{"formula": "La₃FeSb", "sg": "P4mm, No. 99", "xc": "DFT-PBEsol", "bulk modulus B [GPa]": 54}
{"formula": "ordered Mg₀.₅Hg₀.₅Te", "sg": "C2/m, No. 12", "xc": "SG4", "bulk modulus B [GPa]": 24}
{"formula": "V₆Sn₂O", "sg": "P3̄m1, No. 164", "xc": "DFT (LDA)", "density of states N(E) averaged over approximately EF ± 0.2 eV [states/eV per atom]": 0.695}
{"formula": "δ′-NbN", "sg": "P63/mmc", "case": "-0.75% uniaxial strain along [1-100]", "xc": "HISS", "cell volume per atom [Å³ per atom]": 10.3, "lab value": "unstrained NbN (P63/mmc): volume = 10.55 Å³/atom (diffraction)"}
{"formula": "PbSi₃CGe₃", "sg": "Amm2, No. 38", "case": "+2.25% equibiaxial strain in (010)", "xc": "DFT-PBEsol", "softest optical mode frequency at q = 0 (negative if unstable) [cm-1]": 45.06}
{"formula": "Y₂Hf₃TiIr₄", "sg": "C222, No. 21", "xc": "DFT-PBEsol", "E_f [eV atom⁻¹]": -0.75}
{"formula": "Heusler HfCo2Sn", "sg": "Fm-3m", "xc": "DFT-PBEsol", "cell volume per atom [Å³ per atom]": 14.6, "lab value": "volume = 15.03 Å³/atom (diffraction)"}
{"formula": "SrAg₅", "sg": "P6/mmm, No. 191", "xc": "CHGNet 0.3.0 (machine-learned potential)", "cell volume per atom [Å³ per atom]": 22.4, "lab value": "volume = 21.29 Å³/atom (diffraction)"}
{"formula": "Ta₂V₃", "sg": "Fmmm, No. 69", "xc": "r2SCAN+SOC", "cell volume per atom [Å³ per atom]": 15.3}
{"formula": "BiSb₃P₄O₄", "sg": "P1, No. 1", "xc": "rVV10", "E_f [eV atom⁻¹]": -0.82}
{"formula": "CaSeO₄", "sg": "I4₁/amd, No. 141", "xc": "vdW-DF-cx", "remark": "doubtful", "directional harmonic mean hole mass ⟨1/mh*⟩⁻¹ [m0]": 3.386}
{"formula": "LaPt₂Ge₂", "sg": "I4/mmm, No. 139", "xc": "DFT-PBEsol", "out-of-plane (c-axis) ρλ product [10⁻¹⁶ Ω m²]": 10.43}
{"formula": "KTlO2", "sg": "P-3m1", "xc": "DFT-PBEsol", "remark": "doubtful", "static dielectric constant κ": 13.6}
{"formula": "LiSn₂I₅", "sg": "C2, No. 5", "case": "-1% strain applied along the [100] axis", "xc": "mBEEF", "uniaxial stress (tension positive) [GPa]": -0.123}
{"formula": "TaTiW₃", "sg": "I4mm, No. 107", "xc": "DFT-PBEsol", "out-of-plane (c-axis) ρλ product [10⁻¹⁶ Ω m²]": 9.895, "VRH Poisson's ratio": 0.349, "longitudinal wave velocity of the polycrystalline aggregate [km s⁻¹]": 4.649, "speed of sound (shear waves, polycrystal) [km s⁻¹]": 2.242, "Debye temperature ΘD from the average sound velocity [K]": 298.0}
{"formula": "Mg2B2C", "sg": "C2/m", "xc": "MS1", "remark": "doubtful", "density of states N(E) averaged over approximately EF ± 0.4 eV [states/eV per atom]": 0.143}
{"formula": "IrRh3", "sg": "Pmmm", "xc": "DFT (LDA)", "density of states N(E) averaged over approximately EF ± 0.2 eV [states/eV per atom]": 1.158, "average vF [10⁵ m/s]": 4.548}
{"formula": "LaMnSbO₆", "sg": "P312, No. 149", "case": "-3% equibiaxial strain in (101̄0)", "xc": "DFT-PBEsol", "softest optical mode frequency at q = 0 (negative if unstable) [cm-1]": 105.7}
{"formula": "Nb₄PdAg", "sg": "Cmmm, No. 65", "xc": "DFT (r2SCAN)", "density of states N(E) averaged over approximately EF ± 0.2 eV [states/eV per atom]": 0.555}
{"formula": "C₂HgN₂S₂", "sg": "C2/m, No. 12", "case": "at 1.5 GPa", "xc": "PET-OMAD-S+D3(BJ) (machine-learned potential)", "remark": "without LO-TO splitting", "highest phonon wavenumber at q = 0 (without LO–TO splitting) [cm-1]": 2090, "lab value": "C2HgN2S2 (C2/m) at ambient pressure: highest zone-centre phonon = 2112 cm⁻¹ (Raman spectroscopy)"}
{"formula": "CaPdAuZn", "sg": "R3m, No. 160", "case": "at the lattice parameters of CaPdCuZn", "xc": "hybrid DFT (HSE06)", "calculated bandgap energy [eV]": 0.00}
{"formula": "BaNiSn₂Ge", "sg": "I4mm, No. 107", "case": "at the lattice parameters of SrNiSn₂Ge", "xc": "DFT (r2SCAN)", "mean NN distance [Å]": 2.640, "average Ba-site bond length (17 nearest neighbors) [Å]": 3.515}
{"formula": "In4Al4SbAs7", "sg": "R3m", "xc": "DFT (r2SCAN)", "softest optical mode frequency at q = 0 (negative if unstable) [cm-1]": 25.71}
{"formula": "ordered Al₀.₇₅Ga₀.₂₅O", "sg": "P1, No. 1", "case": "-1.2% strain applied along the [001] axis", "xc": "DFT-PBEsol", "softest optical mode frequency at q = 0 (negative if unstable) [cm-1]": 133.7, "average high-frequency dielectric constant": 4.261, "static refractive index n(0) averaged over directions": 2.064}